crystal	space group	case	functional	remark	result	experimental value
NiAs2O6	P-31m	neutral Ni interstitial, 27-atom cell, from the pure elements	GGA-PBE	-	ΔEf 3.22 eV	-
HfPtSe₄	#164	Br_Se (next to 3 Pt), site fraction 1/16	DFT-LDA	doubtful: it includes the strain energy of another functional's geometry	substitutional energy 0.30 eV	-
SnGeSb4Te8	P-1	-	optB86b-vdW	-	electronic density of states near the Fermi level (within about 0.4 eV) 0.454 states/eV per atom	-
TeSe5	C2	(100) surface, 5.3 Å film	PBE0@PBE	-	theoretical band gap 1.50 eV	-
CsMoFeP2	I-4m2	-	PET-OMat-S (machine-learned potential)	-	C44 20.38 GPa	-
PbSnS₂(101̄0) slab	#166	7.1 Å thick	DFT-LDA	-	theoretical band gap 0.68 eV	bulk PbSnS2 (Pnma): optical gap 1.05 eV
CdZn₃S₂Se₂	#156	-	r2SCAN meta-GGA	-	formation energy -0.87 eV/atom	-
PtCu	#187	-	EAM (force field)	-	cell volume per atom 12.7 Å3/atom	-
ScTi₃N₄	#221	-	GGA-PBEsol	doubtful	electronic density of states near the Fermi level (within about 0.4 eV) 0.388 states/eV per atom	-
PdNiGeSi	#31	-	GGA-PBEsol	-	electronic density of states near the Fermi level (within about 0.4 eV) 0.298 states/eV per atom	-
4H-SiC	P63mc	(10-10) surface, 5.3 Å film, hydrogen-capped	r2SCAN meta-GGA	-	nucleus-to-nucleus film thickness excluding hydrogen atoms 4.406 Å; closest contact distance among atoms other than hydrogen 1.871 Å	-
HfTiC₂	#166	N_C, site fraction 1/14	AM05	-	electronic density of states near the Fermi level (within about 0.4 eV) 0.166 states/eV per atom	-
CuInTe₂(112̄0) slab	#156	6.6 Å thick	HSE06 hybrid DFT	-	electron affinity χ 4.21 eV	-
wurtzite AlP(112̄0) slab	#186	17.4 Å thick	HSE06@PBE	-	electron affinity χ 3.58 eV	-
NiCu₅(0 1 0) slab	#12	3.6 Å thick	GGA-PBEsol	-	E_vac − EF 4.92 eV	-
Cd₃SSeTe	#44	-	Stillinger-Weber (force field)	-	cell volume per atom 28.6 Å3/atom	-
HfTiSi₄	#22	-	MACE-MPA-0 (machine-learned potential)	-	B0 154 GPa	-
white tin (Sn)	-	-	WC	-	electronic density of states near the Fermi level (within about 0.4 eV) 0.508 states/eV per atom	-
4H-Ag	P63/mmc	-	GGA-PBE	-	cell volume per atom 17.8 Å3/atom	volume 18.04 Å³/atom (diffraction)
Ga₂AlAs₃(112̄0) slab	#156	4.1 Å thick	GGA-PBEsol	doubtful: it includes the strain energy of another functional's geometry	E_surf 0.59 J/m^2	-
Li2IrReO6	R-3	neutral Re vacancy, 40-atom cell, from the pure elements	revPBE	doubtful: it includes the strain energy of another functional's geometry	ΔEf 6.76 eV	-
Cd₃ZnTe₂Se₂	#38	-	r2SCAN meta-GGA	-	hole effective mass (harmonic mean over directions) 0.216 m0; energy of mixing ΔE_mix (reference states: Cd₃ZnTe₄ and Cd₃ZnSe₄, both in space group Amm2) 17.82 meV/atom	-
Sr₄SSe₃(101̄0) slab	#166	6.3 Å thick	GGA-PBEsol	-	electron affinity χ 3.18 eV	-
BeGeAs₂	#156	-	GGA-PBEsol	-	electronic density of states near the Fermi level (within about 0.4 eV) 0.092 states/eV per atom	-